Simulation summary

compound	symmetry	method	remark	mean atomic volume [A^3/atom]	experiment
dhcp Al	P63/mmc	LDA	-	15.7	Al (Fm-3m): volume 16.41 Å³/atom (diffraction)
CoGe	P63/mmc	SevenNet-0 (machine-learned potential)	doubtful: it relaxed to a cell whose proportions differ from the given one's by over 8%	13.7	-